{"formula": "S1 Sc1 Se1", "sg": "No. 2", "xc": "HSE06", "computed minimum direct energy gap [eV]": 1.99, "computed energy gap including spin-orbit interaction [eV]": 1.93}
{"formula": "Ga4 In1 O15 Sc3 Ti1 Zn1", "sg": "No. 4", "xc": "r²SCAN", "net magnetization [μB/atom]": 0.00}
{"formula": "Cs1 F2 O5 Ta1 W1", "sg": "No. 1", "xc": "r2SCAN+rVV10", "average volume per atom [A^3/atom]": 15.7}
{"formula": "CsLaCdTe3", "sg": "Cmcm", "xc": "r2SCAN+rVV10", "average volume per atom [A^3/atom]": 39.5, "expt.": "volume = 39.28 Å³/atom (293 K, diffraction)"}